DFT results

1. ordered SrPd2As1.5Sb0.5 in P-4m2: r2SCAN volume per atom 20.8 Å³/atom
2. Ti4NiRh in P4/mmm, biaxially strained by -2% in the (001) plane: r2SCAN volume per atom 14.6 Å³/atom
3. Mo3Te4 in R-3, biaxially strained by -1.6% in the (11-20) plane: PET-MAD-S 1.6 (machine-learned potential) volume per atom 25.9 Å³/atom; vs experiment: unstrained Mo3Te4 (R-3): volume = 24.94 Å³/atom (293 K, diffraction)
4. AgCO3 in R-3c, +2% biaxial strain in the (0001) plane: PBEsol volume per atom 11.3 Å³/atom
5. Ru3Ir2Co2 in R-3m: MACE-MPA-0 (machine-learned potential) volume per atom 13.4 Å³/atom
6. La2WO6 in Pmn21, -2.25% biaxial strain in the (001) plane: PBEsol volume per atom 14.4 Å³/atom; vs experiment: unstrained La2WO6 (Pmn21): volume = 15.04 Å³/atom (298 K, diffraction)
7. La2Fe17 in R-3m: PBEsol volume per atom 12.9 Å³/atom
8. MgLi2SiS4 in P1: r2SCAN volume per atom 20.8 Å³/atom
9. MgAu5Zn2 in I4/mmm: PBEsol volume per atom 16.1 Å³/atom
10. Cs2HfF4Cl2 in C2/m: PBEsol volume per atom 24.6 Å³/atom
11. SrAuPb2Ge in I4mm: r2SCAN volume per atom 27.7 Å³/atom
12. BaCu4Se3 in Cmcm, biaxially strained by -1.5% in the (100) plane: r2SCAN volume per atom 19.6 Å³/atom
13. CaSn2Se3 in Immm: SOGGA volume per atom 26.0 Å³/atom
14. CeCu2BiO2Se2 in P4mm: MACE-MPA-0 (machine-learned potential) volume per atom 17.8 Å³/atom
15. IrSi2 in Fm-3m: rSCAN volume per atom 15.3 Å³/atom
16. Cs2LiLuI6 in I4/mmm: PBEsol volume per atom 40.2 Å³/atom
17. Ni3Co3Ga2 in Pmmm: PBEsol volume per atom 11.0 Å³/atom
18. Li6AsSb in P-6m2: PBEsol volume per atom 17.5 Å³/atom
19. TaC in P63/mmc: PBEsol volume per atom 12.9 Å³/atom; vs experiment: TaC (Fm-3m): volume = 11.04 Å³/atom (diffraction)
20. Li2CdPbO4 in Imma, Imma-type order, 46% pairs of dissimilar atoms: r2SCAN volume per atom 11.8 Å³/atom
21. L12 Cu3Ag: r2SCAN volume per atom 13.0 Å³/atom
22. ordered CsBa0.5Sr0.5TeF in P4mm, at p = 4.5 GPa: r2SCAN volume per atom 29.2 Å³/atom
23. Rb2SiH6 in Fm-3m: PBEsol volume per atom 14.1 Å³/atom
24. ordered Ta0.75Nb0.25Ru in I4/mmm, -0.8% uniaxial deformation along [110]: r2SCAN volume per atom 15.8 Å³/atom